Computed values

r²SCAN+rVV10 run on AsIrSr (P2₁3) finished: volume = 23.1 Å³/atom
r²SCAN run on O₄PaY (I4₁/amd) finished: volume = 12.9 Å³/atom
r²SCAN run on Ca2YbTl2H2 (I4/mmm) finished: volume = 21.6 Å³/atom
r²SCAN run on AsCa₄Cl₅ (R3̄m) finished: volume = 27.4 Å³/atom
optB86b-vdW run on lanthanum oxybromide (P4/nmm) finished: volume = 21.1 Å³/atom; vs observed: volume 21.07 Å³/atom (diffraction)
r²SCAN+U run on CrLiNi₂O₄ (I4/mmm) finished: volume = 8.8 Å³/atom
r²SCAN run on BeH₂Si₃Th₃ (P6̄2m) finished: volume = 19.5 Å³/atom
PBEsol run on B₂Be₂CY (I4/mmm) finished: volume = 10.2 Å³/atom
r²SCAN+D4 run on bismuth sulfide iodide (P3m1) finished: volume = 33.2 Å³/atom; vs observed: BiSI (Pnma): volume 29.62 Å³/atom (diffraction)
r²SCAN+rVV10 run on AsPdPo (P2₁3) finished: volume = 22.3 Å³/atom
r²SCAN run on In₃Ni₂ (P3̄m1) finished: volume = 17.6 Å³/atom; vs observed: volume 17.65 Å³/atom (diffraction)
r²SCAN run on B₄Zr₃ (Immm) finished: volume = 12.1 Å³/atom
r²SCAN+rVV10 run on CsPSiTe (I4̄) finished: volume = 37.8 Å³/atom
r²SCAN run on ordered CdGe₀.₅Si₀.₅O₃ (R3) finished: volume = 10.8 Å³/atom
r²SCAN run on As₃PbRh₆Sb (P6̄m2) finished: volume = 16.4 Å³/atom
r²SCAN run on K₇RbSnZn (P3m1) finished: volume = 64.0 Å³/atom